compound	space group	case	functional	remark	result	measured
silver copper vanadium oxide AgCuVO3	Pnna	-	r²SCAN	-	maximum spin magnetic moment on a single atom 1.290 μB	-
cobalt chloride CoCl2	-	sheet	rVV10	-	net magnetization 1.00 Bohr magnetons per atom	-
tantalum sulfide TaS2	-	sheet	PET-OMat-S (machine-learned potential)	without LO-TO splitting	ω_max(Γ) 365 cm^-1	-
Au-Ag-In-Sn compound Au2AgIn3Sn6	Cm	-	MACE-MPA-0 (machine-learned potential)	without LO-TO splitting	ω_max(Γ) 126 cm^-1	-
ordered Cd0.25Zn0.75O	Cm	uniaxial [100] strain of +1%	PBE	-	longest Zn bond length in the first coordination shell 2.065 Å; average strain perpendicular to the loading direction -0.369 %	-
rubidium aluminum fluoride RbAlF4	P4/mbm	-	PBE	-	mean atomic volume 14.6 Å^3/atom	volume 13.84 Å³/atom (diffraction)
Sr2CaTa3O9	Cmmm	-	LDA	-	mean atomic volume 12.6 Å^3/atom	-
tin silicide SnSi5	P-3m1	-	PET-OMAD-S (machine-learned potential)	-	mean atomic volume 22.1 Å^3/atom	-
Li-Cu compound LiCu2	P6/mmm	-	PET-OMat-S (machine-learned potential)	-	lowest Γ-point phonon frequency excluding acoustic modes (imaginary reported as negative) -80.24 cm^-1	-
nickel tin sulfide NiSnS2	P-3m1	-	RPBE	-	density of states N(E) averaged over approximately EF ± 0.2 eV 0.655 states/eV per atom; mean Fermi velocity ⟨vF⟩ 4.939 10⁵ m/s	-
GaAlNP	P3m1	-	PET-OMat-S (machine-learned potential)	without LO-TO splitting	ω_max(Γ) 644 cm^-1	-
iron cobalt nickel silicide Fe2Co6NiSi3	I4/mmm	-	PBE	-	density of states N(E) averaged over approximately EF ± 0.4 eV 0.827 states/eV per atom; spin polarisation near the Fermi level -44.17 %; maximum spin magnetic moment on a single atom 2.732 μB	-
Ni-Al compound NiAl5	C2/m	+4.5% equibiaxial strain in (001)	PET-OMat-S (machine-learned potential)	-	mean atomic volume 15.4 Å^3/atom	-
ZrSi2	Fm-3m	-	r2SCAN+rVV10	-	density of states N(E) averaged over approximately EF ± 0.2 eV 0.873 states/eV per atom; mean Fermi velocity ⟨vF⟩ 4.934 10⁵ m/s	-
TiWO5	I4mm	-	r2SCAN+rVV10	doubtful: it includes the strain energy of another functional's geometry	ΔHf -2.57 eV/atom	-
ordered Si0.5Ge0.5	R-3m	-	r²SCAN	-	mean atomic volume 21.4 Å^3/atom	-
ordered AlP0.5As0.5	Cm	+0.8% equibiaxial strain in (001)	HSE06@PBE	-	calculated band-gap energy 2.16 eV	-
GaSBr	-	sheet, +0.5% biaxial strain in its plane	PBE0@PBE	-	E_vac − E_VBM 7.34 eV	-
Li-Ga compound LiGa3	Pm-3m	in the unit cell of LuGa3	MACE-MPA-0 (machine-learned potential)	-	polycrystalline shear modulus in the Voigt-Reuss-Hill approximation 10.13 GPa; modulus of elasticity (Hill average) 27.02 GPa; elastic constant C11 41.12 GPa; elastic constant C12 20.19 GPa; elastic constant C44 9.91 GPa; ν_VRH 0.334	-
lead sulfide PbS	-	sheet	HSE06	-	EA 2.51 eV	-
copper indium tungsten oxide CuInW2O8	P2	[001] axis strained by +2%, remaining dimensions unchanged	PBEsol	doubtful	directionally averaged hole effective mass (harmonic mean) 2.808 m_e; σ (uniaxial, tension positive) 5.157 GPa	-
ZrSn4S8Se2	P3m1	+1% biaxial strain in the (0001) plane	PBE+D3(BJ)	-	electron band mass 0.59 m_e	-
magnesium lead selenide MgPbSe2	R3m	-	r²SCAN	doubtful: it includes the strain energy of another functional's geometry	ΔHf -0.92 eV/atom	-
AuNbCGe	R3m	-	PBE	-	density of states N(E) averaged over approximately EF ± 0.2 eV 0.423 states/eV per atom; mean Fermi velocity ⟨vF⟩ 5.144 10⁵ m/s	-
TlGaAl2Sb4	P-4m2	-	r²SCAN	-	mean atomic volume 31.1 Å^3/atom	-
ordered In0.125Ga0.75Al0.125N	Cm	uniaxial [100] strain of -3%	PBEsol+D3(BJ)	-	directionally averaged hole effective mass (harmonic mean) 0.492 m_e	-
TiMoSe2S2	P-6m2	-2% equibiaxial strain in (0001)	r²SCAN	-	density of states N(E) averaged over approximately EF ± 0.2 eV 0.174 states/eV per atom	-
MgGeN2	R3m	-	PBE+D3(BJ)	-	bulk modulus 125 GPa	-
c-ZrO2	-	-	PBEsol	-	lattice parameter a 5.054 Å; mass per unit volume 6.341 g/cm3; mean nearest-neighbour distance 2.188 Å; shortest Zr nearest-neighbour distance 2.188 Å; longest Zr bond length in the first coordination shell 2.188 Å	a = 5.12 Å (cubic fluorite, value depends on stabiliser content), density 5.89 g/cm³ (cubic, single crystal, synthetic gem cubic zirconia)
chromium molybdenum boride CrMoB8	C2/m	-	PBEsol	-	mean atomic volume 7.9 Å^3/atom	-
Fe4N	Pm-3m	spins ferromagnetic	WC	-	calculated band-gap energy 0.00 eV	-
sodium silver telluride NaAgTe	P4/nmm	-	LDA	-	lowest Γ-point phonon frequency excluding acoustic modes (imaginary reported as negative) 40.09 cm^-1	-